Sb₂WO₆ (space group Aea2), +2% (010) biaxial strain, out-of-plane dimension fixed; PBEsol (remark: doubtful); mean electron mass: 2.03 electron masses
DyTaO4 (space group P2/c), -2% uniaxial strain along [010]; SCAN (remark: not the ground state); largest spin moment on one atom: 4.910 μB
TaSnS4 (space group Cmmm); PBEsol; energy of formation: -0.59 eV per atom
In₂PSb (space group R-3m); PBEsol; volume: 23.8 Å³ per atom
Cd₃PAs (space group Pmm2); PET-OMAD-S (machine-learned potential); volume: 24.1 Å³ per atom
zinc-blende BP (space group F-43m); SCAN; volume: 11.6 Å³ per atom [experiment: volume 11.68 Å³/atom (diffraction)]
Ca₄BiNbS₈ (space group C2/m); HSE06; calculated smallest direct gap: 0.878 eV
HfSnS4, sheet; HSE06; calculated smallest direct gap: 1.959 eV
Al₅BN₆ (space group P3m1), at 5 GPa; r2SCAN; lattice constant a: 3.010 Å; lattice constant c: 14.52 Å; density: 3.349 g/cm³; mean distance to the nearest neighbour: 1.789 Å; shortest distance from N to its first shell of neighbours: 1.508 Å; longest distance from N to its first shell of neighbours: 1.889 Å
LuAlO₃ (space group Imma); PBEsol; volume: 9.9 Å³ per atom
NbW₂Mo₂ (space group Cm), +2.4% (001) biaxial strain; PET-MAD-S 1.6 (machine-learned potential); energy relative to the unstrained cell: 19.74 meV/atom; mean in-plane stress, positive in tension: 8.101 GPa
TaNb₂N₃ (space group Cmmm); PBE (remark: doubtful: it includes the strain energy of another functional's geometry); energy of formation: -0.94 eV per atom
TaNbSe₃ (space group P2₁/m), at 2 GPa; PBE; density of states within about 0.2 eV of the Fermi level: 0.431 states/eV per atom
SrRuO₃ (space group I4/mcm); HSE06; net moment: 0.40 μB per atom [experiment: SrRuO3 (orthorhombic perovskite, Pnma): saturation moment per atom 0.28 μB]
Bi₅Sb₃Se₁₂ (space group Pm); PBE+D3(BJ); hole mass (harmonic mean over directions): 2.385 m_e
LaZrTaO₆ (space group P312); PBEsol (remark: doubtful); mean electron mass: 1.94 electron masses
TaNbP₂ (space group Imm2); r2SCAN; volume: 15.9 Å³ per atom
BiIn₃O₆ (space group R3); PBEsol; lattice constant a: 5.653 Å; lattice constant c: 14.73 Å; density: 7.934 g/cm³; mean distance to the nearest neighbour: 2.161 Å
HfTi₂VSi₄ (space group Pmm2); PBEsol; energy of formation: -0.50 eV per atom
NaLiS₂ (space group P6₃/mmc), +1.5% (0001) biaxial strain; PBE; hole mass (harmonic mean over directions): 0.778 m_e; energy relative to the unstrained cell: 1.624 meV/atom; mean in-plane stress, positive in tension: 1.051 GPa
AlSi₂NbO₈ (space group I-4m2); PBE; mean electron mass: 1.55 electron masses
ScGaN₂ (space group R-3m), -0.5% (0001) biaxial strain; LDA; volume: 10.0 Å³ per atom
NbTi₃Se₈ (space group P-4m2), at 1 GPa; r2SCAN (remark: doubtful); density of states within about 0.4 eV of the Fermi level: 0.446 states/eV per atom; spin polarisation near the Fermi level: 45.04 %
PbRe2O6 (space group R-3m), -1.2% uniaxial strain along [0001]; PBE; calculated band gap: 0.00 eV